Calculated properties

Calculations on 2H-MoTe₂ (-1% uniaxial strain along [0001]) with r2SCAN+rVV10 yield a calculated E_g (direct) of 1.069 eV. When MoTe2 (P63/mmc) is measured, the smallest direct gap is 1.06 eV (roughly, as the A exciton's energy, at an unstated temperature, by spectroscopic ellipsometry, on exfoliated multilayer flakes).